Compound	Symmetry	Case	Method	Remark	Result	experimental value
BiTeCl (bismuth tellurochloride)	P6_3mc	-	LDA	-	formation energy -0.65 eV/atom	formation enthalpy -165.2 kJ/mol (298 K, from decomposition vapour pressure data)
NiPt7Si8	Pm	-	PBE	-	volume 15.0 Å³/atom	-
La2Mg17	R-3m	-	PET-OMat-S (machine-learned potential)	-	volume 24.8 Å³/atom	La2Mg17 (P63/mmc): volume 25.05 Å³/atom (diffraction)
MoVS3Te	Pmn21	-	optB88-vdW	doubtful	density of states within about 0.4 eV of the Fermi level 0.510 states/eV per atom	-
CdTe (cadmium telluride)	-	-	PET-OMAD-S (machine-learned potential)	-	volume 34.3 Å³/atom	volume 34.01 Å³/atom (diffraction)
W2Mo2Se7Te	Pm	+2% biaxial strain in (001), no Poisson relaxation	LDA	-	calculated band gap 0.54 eV	-
Zn3InAlO6	R3m	ε_[11-20] = +0.75%, uniaxial	PBE	-	electron effective mass 0.23 m_e	-
BaCaZr2O6	I-42m	-	MS2	-	formation energy -3.46 eV/atom	-